{"compound": "Co2AlSi2", "space_group": "P-3m1", "system": "Mo substituting for Co, 1 in 12", "method": "MACE-MPA-0 (machine-learned potential)", "substitution energy E_sub [eV]": 2.21}
{"compound": "PtLa4SeS2", "space_group": "P2/m, no. 10", "system": "P_S (site 1 of 2), substitution level 1/8", "method": "SCAN+rVV10", "remark": "doubtful: it includes the strain energy of another functional's geometry", "substitution energy E_sub [eV]": 1.38}
{"compound": "chromium nitride (CrN)", "space_group": "I4/mmm, no. 139", "method": "HSE06", "electronic density of states near the Fermi level (within about 0.4 eV) [states/eV per atom]": 0.001, "largest local spin magnetic moment μ_spin [μ_B]": 2.542, "experimental value": "CrN (orthorhombic antiferromagnetic, Pnma): ordered moment = 2.36 μB (for Cr, neutron diffraction)"}
{"compound": "FeRuBa2O6", "space_group": "Fm-3m, no. 225", "system": "S_O, substitution level 1/24", "method": "PBEsol", "remark": "not the ground state; doubtful", "electronic density of states near the Fermi level (within about 0.4 eV) [states/eV per atom]": 0.459, "DOS spin polarization near EF [%]": 45.90, "largest local spin magnetic moment μ_spin [μ_B]": 3.565}
{"compound": "NbVO4", "space_group": "Cmm2, no. 35", "method": "PBEsol+DMFT", "largest long-lived d-shell local moment in the paramagnetic state [μ_B]": 1.919, "maximum instantaneous local moment of a d shell [μ_B]": 2.164}
{"compound": "In3PAs2", "space_group": "Imm2, no. 44", "method": "HSE06", "calculated VBM–CBM gap [eV]": 0.69, "experimental value": "In3PAs2 (alloy, F-43m): band gap = 0.7 eV (0 K, transmission edge and photoluminescence)"}
{"compound": "MoN", "space_group": "P63/mmc", "system": "Ag substituting for Mo (site 2 of 2), 1 in 16", "method": "PBEsol", "substitution energy E_sub [eV]": 4.44}
{"compound": "ErCrO3", "space_group": "Pnma", "system": "(100) surface, 5.5 Å film", "method": "PBEsol", "γ_surf [J m-2]": 1.47}